compound; symmetry; system; method; remark; theoretical Eg [eV]; measured
orthorhombic GeO4Ti; Cmmm, orthorhombic; (100) slab, 9.6 Å film; B3LYP; -; 3.0; -
monoclinic ordered Hf0.5Zr0.5Se2; P2_1/m, monoclinic; two-dimensional (2D) nanosheet, 2 layers; optB88-vdW; -; 0.3; -
rhombohedral MgZrO3 (magnesium zirconate); R3c, rhombohedral; (11-20) slab, 8.0 Å film; PBEsol; -; 3.7; -
cubic barium stannate; Pm-3m, cubic; -; r2SCAN; -; 1.4; band gap 3.1 eV (perovskite)
SnSi2O6; C2/c; -; HSE06@PBE; -; 4.8; -
ordered Sn0.25Ge0.75S0.5Se1.5; -; two-dimensional (2D) nanosheet; r2SCAN; -; 0.4; -
In3GaSb3P; R3m; -; PBEsol; -; 0.0; -
tetragonal CN2Nb2V; I4/mmm, tetragonal; (001) slab, 20.0 Å film; PW91; -; 0.0; -
rock-salt SnSe; Fm-3m; -; LAK; -; 0.2; SnSe (Pnma): band gap 0.9 eV (approximate)
Mg5Se2Te3; C2/m; (100) surface, 4.6 Å film; PBE0@PBE; -; 3.0; -
TaRu; R-3m; -; PBEsol; -; 0.0; -
Zn4S3Se; P3m1; (11-20) surface, 7.6 Å film; HSE06@PBE; -; 3.7; -
tetragonal ClCsITl; P4mm, tetragonal; (110) slab, 6.8 Å film; HSE06@PBE; -; 4.1; -
monoclinic CHf2N4Nb2Ta; Cm, monoclinic; -; PBE; -; 0.0; -
tetragonal La3PTe2; I4/mmm, tetragonal; -; PBEsol; -; 0.0; -
monoclinic ordered GeS0.25Se0.25Te0.5; Pm, monoclinic; two-dimensional (2D) nanosheet, 1 layer; HSE06@PBE; -; 0.8; -
3C-SiC; F-43m; (110) surface, 6.2 Å film, hydrogen-capped; PBE0@PBE; -; 4.1; bulk SiC (3C, F-43m): band gap 2.36 eV (approximate)
α-cristobalite germanium dioxide; -; (001) slab, 10.8 Å film; HSE06@PBE; -; 4.1; bulk GeO2 (rutile, P42/mnm): band gap 4.68 eV (10 K, optical absorption)
tetragonal ordered Mg0.5Zn0.5Se; P4/mmm, tetragonal; (110) slab, 8.2 Å film; PBE; -; 0.0; -
orthorhombic ordered Ga0.2Al0.8As; Imm2, orthorhombic; (100) slab, 4.1 Å film; HSE06@PBE; doubtful: the k-points may have missed a band edge, or a crossing of bands; 2.6; -
α-germanium telluride; R3m, rhombohedral; -; HSE06@PBE; -; 0.6; band gap 0.6 eV (distorted rock salt)
monoclinic SbBr3 (antimony tribromide); C2/m, monoclinic; two-dimensional (2D) nanosheet, 2 layers; LDA (VWN); -; 2.3; -
orthorhombic AgAu; Pmmn, orthorhombic; (010) slab, 8.1 Å film; PBEsol; -; 0.0; -
orthorhombic AlAs2In2Sb; Imm2, orthorhombic; -; PW91; -; 0.0; -
CuPt-ordered GaAlAs2; R3m; (11-20) surface, 6.1 Å film; GLLB-SC; -; 1.0; -
Cs2Rb3KBr6; Cmmm; -; LDA; -; 4.3; -
α-cristobalite SiO2; P41212; (100) surface, 4.9 Å film; PBE; -; 5.6; bulk SiO2 (phase not stated): band gap 9.0 eV (indirect)
tetragonal ordered AgBr0.25Cl0.25I0.5; I4mm, tetragonal; two-dimensional (2D) nanosheet, 1 layer; PBE+D3(BJ); -; 1.9; -
tetragonal BaCdFSb; P4/nmm, tetragonal; (100) slab, 7.0 Å film; HSE06@PBE; -; 0.9; -
hexagonal Cr2SbTe; P-6m2, hexagonal; (11-20) slab, 4.0 Å film; PBEsol; -; 0.0; -
tetragonal O2PbSn; I-4m2, tetragonal; two-dimensional (2D) nanosheet, 2 layers; vdW-DF2; -; 1.4; -
InBiSb2Se2Te4; Pm; -; HSE06@PBE; -; 0.4; -